| compound | space group | method | volume [Å3/atom] | measured |
|---|---|---|---|---|
| LiTl | Cmce | r²SCAN | 22.3 | LiTl (Pm-3m): volume = 20.32 Å³/atom (diffraction) |